r2SCAN meta-GGA run on Ca1 Cu2 Os1 Zr2 in P-3m1 finished: volume = 19.0 Å³/atom
r2SCAN+U run on Cl6 Cu1 Fe1 in R3 finished: volume = 23.9 Å³/atom
r2SCAN+U run on Rb2TiO3 (rubidium metatitanate) in Cmcm, NM calculation finished: volume = 21.0 Å³/atom
r2SCAN+U run on Ca5 Mn1 O6 in C2/m finished: volume = 13.3 Å³/atom
GGA-PBE run on Ni4 W1 in I4/m finished: volume = 11.7 Å³/atom [experiment: volume = 11.67 Å³/atom (diffraction)]
r2SCAN meta-GGA run on EuDy2S4 in Pnma finished: volume = 23.9 Å³/atom
rev-vdW-DF2 run on MgIn2Te4 (magnesium indium telluride) in I-4 finished: volume = 35.5 Å³/atom
r2SCAN meta-GGA run on KNdSiS4 in P21 finished: volume = 25.8 Å³/atom
r2SCAN+rVV10 run on Ag3BO3 in R-3c finished: volume = 13.2 Å³/atom [experiment: volume = 13.59 Å³/atom (diffraction)]
r2SCAN meta-GGA run on Co1 F3 K4 O2 in P4/nmm finished: volume = 17.0 Å³/atom
r2SCAN meta-GGA run on Li3BS3 in R3c finished: volume = 17.3 Å³/atom [experiment: Li3BS3 (Pnma): volume = 18.05 Å³/atom (293 K, diffraction)]
r2SCAN meta-GGA run on Fe1 Li2 O3 in C2/m finished: volume = 8.4 Å³/atom